Calculated properties

Formula	Space group	System	Functional	Remark	Result	lab value
AgAu3Al4O8	Imm2	-	DFT-r2SCAN	-	lattice constant a 2.895 Å; b lattice parameter 24.48 Å; c-axis lattice parameter 5.011 Å; ρ 8.742 g/cm³; ⟨d_NN⟩ 1.961 Å	-
BaAlBr6	Fm-3m	-	DFT-PBEsol	-	DOS near E_F (about ±0.2 eV) 1.292 states/eV per atom	-
Ti4InN2S	P-6m2	(11-20) in-plane biaxial strain of +2.4%, no out-of-plane cell relaxation	DFT-HSE06	-	calculated E_gap 0.00 eV	-
SrPb2SnTe4	P4/mmm	-	DFT-PBEsol	-	ΔH_f -0.67 eV/atom	-
BaSrZrMnO6	F-43m	↑↑↓	HISS	-	maximum local spin moment 2.627 μ_B; ΔE vs. the calculation with initially parallel spins -8.385 meV per Mn atom	-
Pd6NiBi	P4/mmm	uniaxial strain ε = +2% along [001]	PBEsol+SOC	-	DOS near E_F (about ±0.2 eV) 1.420 states/eV per atom; maximum local spin moment 0.705 μ_B; magnitude of the largest atomic orbital magnetic moment 0.093 μ_B	-
Ga3S4	C2/m	-	DFT-r2SCAN	doubtful	β (conventional cell) 112.6 deg	-
Fe7Al	I4/mmm	under biaxial strain of +1.2% in the (001) plane	DFT-r2SCAN	-	magnetic moment 2.22 μB/atom	-
AlB2N3	P63mc	-	sX-LDA	-	strong-absorption edge at α = 10 × 10⁴ cm⁻¹ 6.708 eV; reflectance at 589 nm 12.68 %; real refractive index (589 nm) 2.106; Im(ñ) at 589 nm 0.000; real refractive index (193 nm) 2.617; Im(ñ) at 193 nm 0.010	-
ZrSnSe2S2	P-4	at p = 4.5 GPa	DFT (LDA)	-	m_e* 0.57 m0	-
Fe6ZnGe	P4/mmm	-	MACE-MPA-0 (machine-learned potential)	-	G_VRH 55.80 GPa; VRH Young's modulus 150.3 GPa; elastic modulus C11 192.5 GPa; elastic modulus C12 142.7 GPa; elastic modulus C13 153.0 GPa; elastic modulus C33 192.9 GPa	-
Mn2Pt5Co	P3m1	under biaxial strain of +3% in the (0001) plane	PBEsol+DMFT	-	max. long-lived d moment (PM state) 3.818 μ_B; maximum equal-time d-shell moment 3.938 μ_B	-
Pd2SnSb	Amm2	-	PET-OMat-S (machine-learned potential)	-	mean atomic volume 19.8 Å^3/atom	-
Ni5Sn	R32	alternating spin-up and spin-down (10-10) planes	DFT-HSE06	-	DOS near E_F (about ±0.4 eV) 0.359 states/eV per atom; maximum local spin moment 0.967 μ_B; relative energy E_rel (FM-initialized state taken as zero) 44.56 meV per Ni atom	-
D022 VPt3	I4/mmm	alternating spin-up and spin-down (001) planes	DFT-PBEsol	-	DOS near E_F (about ±0.4 eV) 0.970 states/eV per atom; maximum local spin moment 0.493 μ_B; energy relative to the solution obtained from ferromagnetic initial spins -2.28 meV per V atom	VPt3 (phase not stated): ordered moment = 1 μB (for V, 1.7 K, atomically ordered)
LaTaO4	I41/a	at p = 20 GPa	DFT-r2SCAN	-	mean atomic volume 12.3 Å^3/atom	LaTaO4 (Cmc21) at ambient pressure: volume = 13.72 Å³/atom (diffraction)
WCo7	Fm-3m	-	DFT-r2SCAN	-	mean atomic volume 11.1 Å^3/atom	-
IrPtNi3Al5	P4mm	-	PBEsol+DMFT	-	max. long-lived d moment (PM state) 0.048 μ_B; maximum equal-time d-shell moment 0.942 μ_B; ratio of the quasiparticle effective mass to the band mass 1.106	-
monoclinic Ga2Se3	-	shear strain of +3.6% between the [100] and [010] directions	GLLB-SC	-	m_h* (harmonic average over directions) 0.413 m0	-
C8H7NO2	P21	-	r²SCAN+D3(BJ)	-	b lattice parameter 6.941 Å; c-axis lattice parameter 11.76 Å; ρ 1.459 g/cm³; ⟨d_NN⟩ 1.131 Å; β (conventional cell) 97.87 deg; shortest center-to-vertex distance in the O coordination polyhedron 1.225 Å	-
Cu2HgGeS4	Ama2	-	DFT-r2SCAN	-	ρ 5.405 g/cm³; ⟨d_NN⟩ 2.300 Å; lattice constant a 7.909 Å; b lattice parameter 7.613 Å; c-axis lattice parameter 10.79 Å	Cu2HgGeS4 (stannite, I-42m): density = 5.53 g/cm³ (300 K, X-ray)
Ni5In	Cmmm	alternating spin-up and spin-down (100) planes	DFT-PBEsol	doubtful	magnetic moment 0.00 μB/atom	-
CsRb3P2Br10	Pmm2	lattice fixed to that of CsRb3P2Cl10	DFT (LDA)	-	calculated E_gap 1.77 eV	-
Ag2CdSnTe4	I-42m	+2% uniaxial strain along [001]	DFT-PBEsol	-	reflectance at 589 nm 31.00 %; real refractive index (589 nm) 3.262; Im(ñ) at 589 nm 0.864; real refractive index (193 nm) 1.208; Im(ñ) at 193 nm 2.001	-